First-principles data

H2CdO2 (P-3m1)
functional: SevenNet-l3i5+D3(BJ) (machine-learned potential)
atomic volume: 10.0 Å^3/atom
expt.: H2CdO2 (Cm): volume 9.85 Å³/atom (diffraction)

ZnLiPS$_4$ (I$\bar{4}$, tetragonal), Si replacing P (Si$_{P}$), on 1 of 5 sublattice sites
functional: r²SCAN
unit cell dimension a: 5.739 Å
c lattice constant: 9.086 Å
average bond length at the dopant site (4 nearest neighbors): 2.115 Å
relative change in volume per atom: 0.551 %

Mo$_2$Zr (I4$_1$/amd, tetragonal), neutral missing Zr atom (V$_{Zr}$), -0.8% biaxial strain in the (001) plane, 24-atom supercell
functional: GGA-PBEsol
density of states within about 0.4 eV of the Fermi energy: 0.858 states/eV per atom

Ga$_3$In$_2$As$_3$Sb$_2$ (Cm, monoclinic)
functional: GGA-PBE
theoretical energy gap: 0.00 eV